First-principles data

At the PBE+D3(BJ) level, WVSe₄ (P6̄m2) shows a formation energy of -0.6 eV per atom.
At the r2SCAN level, Hg2STe (P4/mmm) shows a density of states within about 0.2 eV of the Fermi level of 0.428 states/eV per atom and a mean Fermi velocity of 6.268 10⁵ m/s.
At the PET-OMAD-S (machine-learned potential) level, ordered Ge₀.₀₆₂₅Si₀.₉₃₇₅ (Amm2) (biaxially strained by -0.8% in the (010) plane) shows an energy relative to the unstrained cell of 1.429 meV/atom and a mean in-plane stress, positive in tension of -1.421 GPa.
According to r2SCAN, AuPd (R3̄m) (biaxially strained by +1.6% in the (0001) plane) has a volume of 16 Å³ per atom.
At the SevenNet-l3i5 (machine-learned potential) level, hexagonal cesium magnesium chloride (P6₃/mmc) (biaxially strained by -2.4% in the (0001) plane) shows an energy relative to the unstrained cell of 3.921 meV/atom and a mean in-plane stress, positive in tension of -0.933 GPa.
According to PBEsol, monoclinic sodium hydroxide (P2₁/m) (biaxially strained by -1% in the (001) plane) (remark: doubtful) has a hole mass (harmonic mean over directions) of 1.286 m_e.
At the PBEsol level, PbZnNi₂ (Fm3̄m) (using the Ni₂ZnGe cell parameters) shows a bulk modulus of 323 GPa.
According to revPBE+D3(BJ), wurtzite aluminum phosphide (P6₃mc) has a bulk modulus of 92 GPa. When AlP (F-43m) is measured, the bulk modulus is 95 GPa.
At the rev-vdW-DF2 level, Al₃B₃N₅P (P3m1) (remark: doubtful: the cell's symmetry or starting geometry may have kept it from a lower structure) shows a lattice constant a of 2.984 Å, a lattice constant c of 19.00 Å, a density of 2.429 g/cm³ and a mean distance to the nearest neighbour of 1.728 Å.
According to HSE06, ordered In₀.₅Ga₁.₅O₃ (R3̄) has a calculated smallest direct gap of 3.538 eV. In experiments on In0.5Ga1.5O3 (alloy, monoclinic beta-Ga2O3 type (dominant), C2/m), the band gap is 4.55 eV (film).
At the PBEsol level, γ-nickel (NM calculation) (remark: doubtful) shows a density of states within about 0.4 eV of the Fermi level of 2.110 states/eV per atom.
At the GW (G0W0 from PBE) level, ordered In₀.₅Al₀.₅As₀.₅Sb₀.₅ (Pmm2) shows a calculated band gap of 0.6 eV.
At the revPBE level, ordered Sn₀.₅Ge₀.₅S₀.₂₅Se₀.₇₅ (Pm) shows a hole mass (harmonic mean over directions) of 0.450 m_e.
According to PET-OMAD-S (machine-learned potential), an isolated sheet of SnSSe (remark: without LO-TO splitting) has a highest zone-center phonon frequency of 336 cm⁻¹.
At the r2SCAN level, MgSrO4 (I422) shows a calculated smallest direct gap of 3.494 eV.
At the LAK level, L12 SnPd₃ (Pm3̄m) (using the Pd₃Ga cell parameters) shows a mean Fermi velocity of 3.815 10⁵ m/s.
According to SCAN, NiPdGeSi (Pmm2) has a density of states within about 0.2 eV of the Fermi level of 0.272 states/eV per atom and a mean Fermi velocity of 6.828 10⁵ m/s.
At the LDA level, Ni₃Fe₂Mn (C2/m) (biaxially strained by -1.5% in the (100) plane) shows a density of states within about 0.4 eV of the Fermi level of 1.300 states/eV per atom, a spin polarisation near the Fermi level of 14.30 % and a largest spin moment on one atom of 2.121 μB.
At the LDA level, LiNbO2 (P63/mmc) shows a calculated band gap of 1.6 eV.
According to GFN1-xTB (tight binding), ordered Sn₀.₅Ge₀.₄Si₀.₁ (Cm) (uniaxially strained by +3% along [010]) has an energy relative to the unstrained cell of 4.385 meV/atom and a uniaxial stress, positive in tension of 1.583 GPa.
At the GFN1-xTB (tight binding) level, ZnW₆SiSe₆ (P6̄) (P = 9 GPa) shows a density of states within about 0.4 eV of the Fermi level of 0.264 states/eV per atom.
According to PET-OMat-S (machine-learned potential), NiCoSi₂ (Pmc2₁) (biaxially strained by -0.8% in the (001) plane) has an energy relative to the unstrained cell of 1.269 meV/atom and a mean in-plane stress, positive in tension of -2.179 GPa.
According to PBEsol, 21R-SiC (R3m) (+1.6% biaxial strain in the (10-10) plane) has a volume of 11 Å³ per atom. When unstrained SiC (P3m1) is measured, the volume is 10.34 Å³/atom (diffraction).
According to r2SCAN, ScCu3Se3 (R-3) (+3% biaxial strain in the (0001) plane) (remark: doubtful: the result may have an error that comes from the set-up or the analysis) has a hole mass (harmonic mean over directions) of 0.601 m_e.
According to PBEsol, ordered Ga₀.₇₅Al₀.₂₅N (P4̄3m) (uniaxially strained by +0.5% along [111]) (remark: without LO-TO splitting) has a highest zone-center phonon frequency of 691 cm⁻¹.
According to MACE-MPA-0 (machine-learned potential), PdCo₂ (P3̄m1) (biaxially strained by +1.5% in the (0001) plane, cell otherwise fixed) has an energy relative to the unstrained cell of 7.414 meV/atom and a mean in-plane stress, positive in tension of 5.974 GPa.
According to PBE, CSiO₄ (P3̄m1) has a density of 2.061 g/cm³, a mean distance to the nearest neighbour of 1.464 Å, a lattice constant a of 4.899 Å, a lattice constant c of 8.072 Å and a mean distance from the C site to its 4 nearest neighbours of 1.444 Å.
At the PBE level, InAg₂Au (P6̄m2) shows a formation energy of 0.0 eV per atom.
At the PBE level, an isolated sheet of InS (indium monosulfide) shows a calculated band gap of 1.7 eV.
According to PET-MAD-S 1.6 (machine-learned potential), CSi₁₁ (Cm) has a volume of 18 Å³ per atom.
According to PBE+D3, GeSiN₂O (Cm) (remark: doubtful: it includes the strain energy of another functional's geometry) has an energy relative to the P21 order of 1.654 meV/atom.
At the PBE level, AlGaNP (P3m1) (remark: without LO-TO splitting) shows a highest zone-center phonon frequency of 644 cm⁻¹.